Simulation summary

When TiSiO4 (space group C2) is calculated with DFT (PBEsol), the lowest ω_opt(Γ) (< 0 if imaginary) is -37.72 cm-1.

We ran DFT (PBE) on Ga2NP (space group #156) (biaxially strained by +3% in the (0001) plane, cell otherwise fixed) and found that its DOS at the Fermi level is 0.092 states/eV per atom, its strain energy is 19.53 meV per atom and its average in-plane stress (tensile positive) is 6.112 GPa.

When edgarbaileyite (Hg6Si2O7) (uniaxial strain ε = +0.8% along [100]) is calculated with PBE+D3(BJ), the effective mass of electrons is 0.66 m₀.

We ran DFT-LDA on CaSrSn2O6 (space group #123) and found that its volume per atom is 13 Å^3/atom.

We ran DFT (PBE) on NbAg3 (space group #221) (remark: without LO-TO splitting) and found that its maximum zone-center phonon frequency (no LO-TO splitting) is 136 cm-1.

When Cd2Si2P3I3 (space group Cm) is calculated with rev-vdW-DF2, the d_min(Si–first shell) is 2.358 Å and the longest Si–X distance (X = first-shell neighbor) is 2.679 Å.

When a nanosheet of Sn5S9Se (ε_biax = +1% in plane) is calculated with r2SCAN meta-GGA (remark: doubtful), the valence band maximum below the vacuum level is 6.8 eV.

We ran DFT (PBEsol) on Co3Cu3Sb2 (space group P-4m2) and found that its lattice parameter a is 3.736 Å, its c-axis lattice parameter is 7.474 Å, its crystallographic density D_x is 9.728 g/cm^3 and its nearest-neighbor distance averaged over all atoms is 2.628 Å.

When FeCoPdRh (space group #47) (keeping the FeCoPdNi lattice) is calculated with DFT-LDA, the magnetic moment per atom is 1.1 μ_B/atom.

When In5Ga3P8 (space group #5) is calculated with AM05, the ΔE_f is -0.1 eV atom⁻¹.

As measured, La2O2Se (P-3m1) has a volume of 20.44 Å³/atom (diffraction). We ran DFT (PBEsol) on lanthanum oxyselenide (La2O2Se) (space group #164) and found that its volume per atom is 20 Å^3/atom.

We ran DFT (PBEsol) on CoNi3Ge2Si2 (space group #99) (uniaxial strain ε = -1.6% along [001]) and found that its volume per atom is 12 Å^3/atom.